With vdW-DF-cx, we obtain for SbAsP₂Se₆ [P1] an atomic volume of 24.6 Å^3/atom. With DFT (r2SCAN), we obtain for RhLi₂F₇ [P4₂/m] an atomic volume of 15.7 Å^3/atom. With r2SCAN+U, we obtain for LiTiO2 [Fd-3m] (no spin) an atomic volume of 9.0 Å^3/atom. Calculations on ZnBe2CrN4 [I-4] with r2SCAN+rVV10 yield an atomic volume of 9.1 Å^3/atom. Calculations on VCr₄FeS₈ [P2/m] with hybrid DFT (HSE06) yield an atomic volume of 17.1 Å^3/atom. With r2SCANh, we obtain for CrCoN₂ [I4̄2d] an atomic volume of 10.6 Å^3/atom. Calculations on MnBa₃SbF₅ [P4/nmm] with r2SCAN+U yield an atomic volume of 22.0 Å^3/atom. With DFT (r2SCAN), we obtain for CdNaAs [P4/nmm] an atomic volume of 23.6 Å^3/atom. As measured, CdNaAs (Pnma) has a volume of 22.71 Å³/atom (diffraction). Calculations on Hg₃Te₂I₂ [I2₁3] with r2SCAN+D3 yield an atomic volume of 36.0 Å^3/atom. Experimentally, Hg3Te2I2 (C2/c) has a volume of 34.77 Å³/atom (diffraction). Calculations on InRhMn₂ [I4/mmm] with DFT (r2SCAN) yield an atomic volume of 15.9 Å^3/atom. With r2SCAN+rVV10, we obtain for Re₂Ba₃O₇ [I4/mmm] an atomic volume of 14.4 Å^3/atom. With DFT (r2SCAN), we obtain for V₂BeO₆ [P4₃2₁2] an atomic volume of 14.8 Å^3/atom. Calculations on MnCaLi₃N₃ [R3̄] with DFT (PBE) yield an atomic volume of 10.9 Å^3/atom. With DFT (PBE), we obtain for Lu2Y2Pu [R-3m] an atomic volume of 30.1 Å^3/atom. Calculations on NbSiB [Cmcm] with r2SCAN+rVV10 yield an atomic volume of 12.4 Å^3/atom. With DFT (r2SCAN), we obtain for Sn₂Ir₂NbZr [R3m] an atomic volume of 20.6 Å^3/atom. Calculations on OsTl₂F₆ [C2/m] with DFT (r2SCAN) yield an atomic volume of 16.5 Å^3/atom. With DFT (r2SCAN), we obtain for CaSi₃ [I4/mmm] an atomic volume of 18.5 Å^3/atom. With DFT (r2SCAN), we obtain for Na₃GeO₃ [R3̄] an atomic volume of 14.6 Å^3/atom. With r2SCAN+rVV10, we obtain for Mn₂CaAs₂ [I4/mmm] an atomic volume of 20.1 Å^3/atom. Calculations on ZrCu₃F₁₃ [Cm] with DFT (r2SCAN) yield an atomic volume of 13.7 Å^3/atom. Calculations on SnSc₂CaO₆ [P1̄] with DFT (PBE) yield an atomic volume of 13.2 Å^3/atom. Calculations on KSc2InSe4 [C2/m] with r2SCAN+rVV10 yield an atomic volume of 25.4 Å^3/atom. Calculations on RuPS [P21/c] with r2SCAN+rVV10 yield an atomic volume of 15.1 Å^3/atom. Calculations on HeCoF₃ [P6̄] with r2SCAN+U yield an atomic volume of 12.2 Å^3/atom. Calculations on CuMgAs [P3̄] with DFT (r2SCAN) yield an atomic volume of 20.2 Å^3/atom. In the lab, CuMgAs (P4/nmm) shows a volume of 16.31 Å³/atom (diffraction). Calculations on MnNaK₂F₆ [P4/mnc] with r2SCAN+U yield an atomic volume of 14.2 Å^3/atom. Calculations on TaZnO₃F [Pc] with r2SCAN+rVV10 yield an atomic volume of 11.3 Å^3/atom. Calculations on Hf₃N₄ [P6₃/m] with DFT (PBE) yield an atomic volume of 17.0 Å^3/atom. In experiments on Hf3N4 (I-43d), the volume is 10.75 Å³/atom (diffraction). With r2SCAN+rVV10, we obtain for VLiO₃ [C2/m] an atomic volume of 13.2 Å^3/atom. Calculations on Co₃HfB₂ [R3̄m] with DFT (PBE) yield an atomic volume of 10.2 Å^3/atom. As measured, Co3HfB2 (P6/mmm) has a volume of 10.27 Å³/atom (diffraction). With DFT (r2SCAN), we obtain for Gd6SnSb [Fm-3m] an atomic volume of 29.1 Å^3/atom.